{"formula": "ordered Mg0.875Zn0.125O", "sg": "Cmmm, orthorhombic", "case": "point defect N_O (site 3 of 4), 1 in every 16 substituted", "xc": "DFT (PBE)", "net spin moment of the cell [μB]": 1, "largest spin moment on one atom [μB]": 0.654}
{"formula": "ordered Hf0.5Ti0.5S2", "sg": "P-3m1, trigonal", "case": "point defect Sn_Ti, 1 in every 4 substituted", "xc": "DFT-LDA", "remark": "doubtful: it includes the strain energy of another functional's geometry", "substitution energy [eV]": 3.18}
{"formula": "TaMoN2", "sg": "Imm2", "case": "(100) surface, 4.3 Å film", "xc": "MACE-MPA-0 (machine-learned potential)", "surface energy [J/m²]": 2.30}
{"formula": "AsCuSiZr", "sg": "P4/nmm, tetragonal", "case": "point defect Ta_Zr, 1 in every 8 substituted", "xc": "WC", "density of states within about 0.4 eV of the Fermi level [states/eV per atom]": 0.228}
{"formula": "In4TeSeS2", "sg": "Cm", "case": "sheet, 1 layer", "xc": "vdW-DF-cx", "cleavage energy [J/m²]": 0.29}
{"formula": "LaLuO3(100) surface", "sg": "P2_1/m, monoclinic", "case": "film thickness 11.9 Å", "xc": "DFT (r2SCAN)", "ionization potential [eV]": 5.44}
{"formula": "BiSbSeTe2", "sg": "P2_1/m, monoclinic", "case": "2D sheet, 2L", "xc": "HSEsol", "calculated smallest direct gap [eV]": 0.854}
{"formula": "C2ScV(11-20) surface", "sg": "R-3m, rhombohedral", "case": "film thickness 4.6 Å", "xc": "RPBE", "density of states within about 0.2 eV of the Fermi level [states/eV per atom]": 0.576}
{"formula": "ordered Mg0.5Zn0.5O", "sg": "R-3m, rhombohedral", "case": "point defect Li_Zn, 1 in every 8 substituted", "xc": "DFT (r2SCAN)", "net spin moment of the cell [μB]": 0.999, "largest spin moment on one atom [μB]": 0.134}
{"formula": "ordered Sn0.5Ge0.25Si0.25", "sg": "P3m1, trigonal", "case": "point defect B_Si (next to 1 Ge and 3 Sn), 1 in every 8 substituted", "xc": "DFT (r2SCAN)", "remark": "doubtful", "substitution energy [eV]": 0.72}
{"formula": "HfNbC2", "sg": "R-3m", "case": "(11-20) surface, 6.4 Å film", "xc": "DFT (PBE)", "work function [eV]": 3.63}
{"formula": "ordered Ga0.6Al0.4Sb(11-20) surface", "sg": "R3m, rhombohedral", "case": "film thickness 6.6 Å", "xc": "DFT (PBE)", "ionization potential [eV]": 4.71}
{"formula": "Fe3Ni2(001) surface", "sg": "Immm, orthorhombic", "case": "film thickness 19.7 Å", "xc": "DFT (PBEsol)", "mean distance to the nearest neighbour [Å]": 2.413, "distance between the film's outermost nuclei [Å]": 18.30, "shortest distance between two atoms [Å]": 2.377}
{"formula": "MgO(001) surface", "sg": "Fm-3m, cubic", "case": "film thickness 8.5 Å", "xc": "PBEsol+D3(BJ)", "remark": "doubtful: it includes the strain energy of another functional's geometry", "surface energy [J/m²]": 1.56, "measured": "surface energy 1.2 J/m² ((001) face, extrapolated to 0 K)"}
{"formula": "ReS2SnTe2", "sg": "Imm2, orthorhombic", "xc": "SevenNet-l3i5 (machine-learned potential)", "bulk modulus [GPa]": 16}
{"formula": "TiMo3N2", "sg": "Imm2", "case": "(100) surface, 6.4 Å film", "xc": "DFT (PBE)", "density of states within about 0.2 eV of the Fermi level [states/eV per atom]": 0.791}
{"formula": "HfN2V(11-20) surface", "sg": "P-6m2, hexagonal", "case": "film thickness 7.4 Å", "xc": "DFT (PBE)", "surface energy [J/m²]": 2.01}
{"formula": "SeTeW", "sg": "P6_3mc, hexagonal", "case": "2D sheet, 2L", "xc": "r²SCAN+rVV10", "remark": "doubtful", "electron affinity [eV]": 3.38}
{"formula": "ordered Mg0.8Cd0.2O", "sg": "Immm, orthorhombic", "xc": "DFT-LDA", "remark": "without LO-TO splitting", "top optical phonon [cm⁻¹]": 627}
{"formula": "fcc Pt(001) surface", "case": "film thickness 7.9 Å", "xc": "revPBE", "remark": "doubtful: it includes the strain energy of another functional's geometry", "surface energy [J/m²]": 1.63, "measured": "Pt (Fm-3m): mean surface energy 2.28 J/m² (solid at melting point)"}
{"formula": "BiISe(010) surface", "sg": "Pnma, orthorhombic", "case": "film thickness 8.4 Å", "xc": "DFT (PBEsol)", "electron affinity [eV]": 3.87, "measured": "BiISe (Pnma): electron affinity 4.1 eV (film, UPS ionisation energy minus the measured optical gap)"}
{"formula": "HfO4Si(100) surface", "sg": "I-4m2, tetragonal", "case": "film thickness 7.5 Å", "xc": "DFT (PBE)", "calculated band gap [eV]": 3.17, "measured": "bulk HfO4Si (amorphous): band gap 6.0 eV"}
{"formula": "FeB-type TiSi", "sg": "Pnma", "xc": "AM05", "remark": "doubtful: it includes the strain energy of another functional's geometry", "energy of formation [eV per atom]": -0.87, "measured": "formation enthalpy -39.2 kcal/mol (orthorhombic)"}
{"formula": "CoPdSi2", "sg": "P21", "xc": "MACE-MPA-0 (machine-learned potential)", "energy of formation [eV per atom]": -0.45}